When Zr3V2Zn in P4/mmm is calculated with LDA (remark: not the ground state; doubtful), the average DOS within approximately ±0.2 eV of the Fermi level is 1.518 states/eV per atom.
We ran CHGNet 0.3.0 (machine-learned potential) on Sn2MnO4 in No. 135 (remark: not the ground state; without LO-TO splitting) and found that its highest-frequency Γ mode without LO–TO splitting is 449 cm^-1.
We ran r2SCAN on Ga3PAsSb in No. 8 (same cell size and shape as In3PAsSb) (remark: without LO-TO splitting) and found that its highest-frequency Γ mode without LO–TO splitting is 267 cm^-1.
When gamma-TeO2 in P212121 (+3% shear strain between [010] and [001]) is calculated with N12 (remark: without LO-TO splitting), the highest-frequency Γ mode without LO–TO splitting is 805 cm^-1. In experiments on unstrained TeO2 (P43212), the highest zone-centre phonon is 786 cm⁻¹ (single crystal, 85 K, Raman scattering).
We ran TPSS on Rb2K2HgP2 in No. 166 and found that its calculated minimum direct energy gap is 1.161 eV.
We ran HISS+SOC on Cs2CaCd2S4 in No. 12 (+2.4% [100] uniaxial strain) and found that its calculated VBM–CBM gap is 3.46 eV.
When LiSrP in No. 187 (biaxially strained by +2.4% in the (11-20) plane) is calculated with sX-LDA, the calculated VBM–CBM gap is 0.92 eV.
We ran HSE06 on Ta2GaC in No. 160 and found that its average DOS within approximately ±0.2 eV of the Fermi level is 0.292 states/eV per atom and its Fermi-surface average of v_F is 6.562 10⁵ m/s.
When Ca2RuZnO6 in No. 87 is calculated with optB86b-vdW (remark: doubtful: it includes the strain energy of another functional's geometry), the E_form is -2.06 eV atom⁻¹.
We ran r²SCAN+rVV10 on CaNi2Cd in R-3m and found that its volume is 19.3 Å3/atom.
When Mo2Sn3Sb in Fmm2 is calculated with r2SCAN, the volume is 20.7 Å3/atom.
When Li2NiO2 in P-3m1 is calculated with PBEsol, the E_form is -1.36 eV atom⁻¹.
We ran PBEsol on Cs2ThPbSeS3 in No. 6 and found that its incompressibility is 37 GPa.
When rock-salt InN in Fm-3m is calculated with HSE06 (remark: without LO-TO splitting), the highest-frequency Γ mode without LO–TO splitting is 280 cm^-1. As measured, InN (F-43m) has a highest zone-centre phonon of 457 cm⁻¹ (film, Raman scattering).
We ran HSE06 on ordered In0.5Ga0.5S in No. 11 and found that its lattice constant a is 6.930 Å, its unit-cell edge length b is 3.720 Å, its c is 9.586 Å, its theoretical density is 3.544 g cm⁻³, its mean nearest-neighbour distance is 2.374 Å and its β (conventional cell) is 109.5 deg.
When Nb3Ni in Pm-3n is calculated with PBEsol, the frequency of the lowest Γ-point optical mode (negative values denote imaginary frequencies) is 118.2 cm^-1, the electron-phonon coupling parameter is 0.959 and the electronic mean free path at room temperature is 1.606 nm.
We ran PBEsol+DMFT on TiSn3SSe7 in P3m1 and found that its largest paramagnetic-state d-shell local moment at long times is 0.047 μ_B and its largest instantaneous d-shell magnetic moment is 1.437 μ_B.
We ran r2SCAN on ordered Sn0.125Ge0.875 in No. 121 and found that its frequency of the lowest Γ-point optical mode (negative values denote imaginary frequencies) is 73.25 cm^-1.
We ran HSE06 on bismuth oxide fluoride in No. 166 (same cell size and shape as ErOF) and found that its calculated VBM–CBM gap is 3.92 eV. Experimentally, unstrained BiOF (P4/nmm) has a band gap of 3.93 eV (powder, diffuse reflectance).
When MgSiF6 in R-3 is calculated with r2SCAN, the frequency of the lowest Γ-point optical mode (negative values denote imaginary frequencies) is 108.8 cm^-1, the direction-averaged optical dielectric constant is 1.891, the polarization-averaged long-wavelength refractive index is 1.375 and the birefringence Δn (n_e − n_o) is 0.001.
We ran r2SCAN on TaRu2Al in Fm-3m (on the lattice of TaCo2Al) and found that its average DOS within approximately ±0.2 eV of the Fermi level is 0.032 states/eV per atom.
We ran r2SCAN on La2Ag6AlGa3 in P-6m2 and found that its average DOS within approximately ±0.4 eV of the Fermi level is 0.542 states/eV per atom, its G_Hill is 26.75 GPa, its Hill-averaged Young's modulus is 72.60 GPa, its C11 is 107.3 GPa, its C12 is 71.52 GPa and its C13 is 68.29 GPa.
We ran revTPSS on Ba2SrCaS4 in No. 10 (remark: doubtful: it includes the strain energy of another functional's geometry) and found that its E_form is -2.21 eV atom⁻¹.
We ran MGGAC on ordered Mg0.5Zn0.5Se in No. 160 (at p = 6 GPa) and found that its calculated minimum direct energy gap is 3.431 eV.